* K2ScH5 (potassium scandium hydride) [#123]: PBEsol E_form -0.25 eV per atom
* NaLaO2 (sodium lanthanum oxide) [#141]: PBEsol E_form -2.75 eV per atom
* SnIn2Se4 [R-3m]: HSE06 (remark: doubtful: it includes the strain energy of another functional's geometry) E_form -0.53 eV per atom
* In2TeS4 [#12]: LDA E_form -0.43 eV per atom
* CH3N3O2Se [#2]: r²SCAN+D3(BJ) E_form 0.06 eV per atom
* Sr2Pd4ZnSi3 [P-4m2]: LAK (remark: doubtful: it includes the strain energy of another functional's geometry) E_form -0.59 eV per atom
* Ca5S4Se [C2/m]: r²SCAN+rVV10 (remark: doubtful: it includes the strain energy of another functional's geometry) E_form -2.48 eV per atom
* InC4S2F2 [#2]: rev-vdW-DF2 E_form -0.34 eV per atom
* ZnCd3S2Te2 [#156]: WC (remark: doubtful: it includes the strain energy of another functional's geometry) E_form -0.47 eV per atom
* Li2MgSiTe4 [#121]: HSE06 E_form -0.74 eV per atom
* CaSnCd2O4 (calcium tin cadmium oxide) [#1]: PBEsol E_form -1.56 eV per atom
* ordered Ru2Si1.5Ge1.5 [#21]: LDA (remark: doubtful: it includes the strain energy of another functional's geometry) E_form -0.48 eV per atom
* PdS2Br6 [#2]: rVV10 E_form -0.42 eV per atom
* Zr4CoPt3Ge4 [Pm]: SCAN (remark: doubtful: it includes the strain energy of another functional's geometry) E_form -1.11 eV per atom
* eta-Sn4Au [#68]: r²SCAN E_form 0.03 eV per atom [observed: Sn4Au (Aea2): formation enthalpy -39.5 kJ/mol (solution calorimetry)]
* Ta3PdAu2 intermetallic [#123]: rVV10 (remark: doubtful: it includes the strain energy of another functional's geometry) E_form -0.05 eV per atom
* Ca2ZrTiO6 (calcium zirconium titanium oxide) [#123]: LDA E_form -3.45 eV per atom
* Sc5PdGe4 (scandium palladium germanide) [#123]: HSE06 E_form -0.71 eV per atom
* Ge4SnSTe4 [#166]: PET-OMAD-S (machine-learned potential) E_form -0.14 eV per atom
* Zr3Ta5N8 (zirconium tantalum nitride) [#38]: r²SCAN+SOC E_form -1.44 eV per atom
* Nb3TaS5Te3 [#156]: SevenNet-l3i5 (machine-learned potential) (remark: doubtful: it includes the strain energy of another functional's geometry) E_form -0.76 eV per atom
* MoTiSe4 (molybdenum titanium selenide) [#65]: PET-MAD-S 1.6 (machine-learned potential) E_form -0.72 eV per atom
* BiInSb2Te6 [C2], C2 order with 58% unlike pairs: PBEsol E_form -0.09 eV per atom
* Ag7Si2 [P-3m1]: PET-OMat-S (machine-learned potential) E_form 0.16 eV per atom